With DFT (LDA), we obtain for ordered In0.6Ga0.4P0.6As0.4 (space group Imm2, No. 44) (-0.75% biaxial strain in the (010) plane) a calculated band gap of 0.40 eV.
Calculations on Al2BiSb (space group R3m, No. 160) with DFT-HSE06 yield a calculated band gap of 1.17 eV.
With SCAN, we obtain for InMg5 (space group P-62m, No. 189) (-1.5% uniaxial strain along [0001]) a calculated band gap of 0.00 eV.
Experiment gives unstrained BN (hexagonal, P63/mmc) a band gap of 6.4 eV (approximate). Calculations on h-boron nitride (+2.4% uniaxial strain along [1-100]) with LDA (VWN) yield a calculated band gap of 3.27 eV.
Calculations on Ni3Pt (space group Pmmm, No. 47) (+1.6% uniaxial strain along [010]) with DFT (LDA) yield a calculated band gap of 0.00 eV.
Calculations on Al2TeS (space group Fmmm) (at 3 GPa) with DFT-r2SCAN yield a calculated band gap of 0.00 eV.
Calculations on InAl2As2Sb (space group Cm) with GW (G0W0 from PBE) yield a calculated band gap of 1.27 eV.
With DFT (LDA), we obtain for Ti2GeSi3 (space group P2/c) (-2% biaxial strain in the (001) plane) a calculated band gap of 0.00 eV.
Measurements on unstrained BiSCl (SbSI type, Pnma) find a band gap of 1.89 eV. Calculations on demicheleite-(Cl) (BiSCl) (space group Pnma) (-1.5% biaxial strain in the (001) plane) with DFT-PBE yield a calculated band gap of 1.83 eV.
Calculations on AuScSe2 (space group P3m1, No. 156) with HSE03 yield a calculated band gap of 0.60 eV.
With HSE06@PBE, we obtain for ordered AlTa0.5Nb0.5O4 (space group Cm, No. 8) (-1% biaxial strain in the (001) plane) a calculated band gap of 5.19 eV.
Measurements on Sr2MgMoO6 (I4/m) find a band gap of 2.7 eV (powder, diffuse reflectance). With HSE06@PBE, we obtain for Sr2MgMoO6 (space group I4/m) a calculated band gap of 3.98 eV.
Calculations on BiAlO3 (space group R3m) (-1.5% biaxial strain in the (0001) plane) with PBE0@PBE yield a calculated band gap of 4.69 eV.
Calculations on TaPdGe (space group P-62m) with DFT-r2SCAN yield a calculated band gap of 0.00 eV.
With r2SCAN+D3(BJ)-ATM, we obtain for O6SnSr2Ti (space group Pmm2, No. 25) a calculated band gap of 2.67 eV.
In experiments on AlN (P63mc), the band gap is 6.2 eV (wurtzite, 298 K). With GW (G0W0 from PBE), we obtain for 2H-aluminum nitride a calculated band gap of 5.79 eV.